Simulation summary

[MACE-MPA-0 (machine-learned potential)] TaWCN [Pmm2], -2% biaxial strain in the (001) plane: volume = 10.3 A^3/atom
[PET-OMat-S (machine-learned potential)] TaWTi2Si4 [Pmm2], -2% biaxial strain in the (100) plane: volume = 15.2 A^3/atom
[PET-MAD-S 1.6 (machine-learned potential)] CsGeBrI2 [P4/mmm]: volume = 39.2 A^3/atom
[r²SCAN] WRe3S4Te4 [R3m]: volume = 21.9 A^3/atom
[LAK] zirconia [No. 137], biaxially strained by -2.4% in the (001) plane: volume = 11.3 A^3/atom [experiment: unstrained ZrO2 (P42/nmc): volume 11.13 Å³/atom (diffraction)]
[GGA-PBEsol] Ti₃TaSi₃Ge [No. 25], biaxially strained by +2.4% in the (001) plane: volume = 15.2 A^3/atom
[GFN1-xTB (tight binding)] ordered MoS₀.₂₅Se₁.₇₅ [No. 6], biaxially strained by +3% in the (001) plane (remark: doubtful: it relaxed to a cell whose proportions differ from the given one's by over 8%): volume = 21.0 A^3/atom
[GGA-PBEsol] NbTa₅ [No. 10], biaxially strained by +0.5% in the (001) plane: volume = 17.7 A^3/atom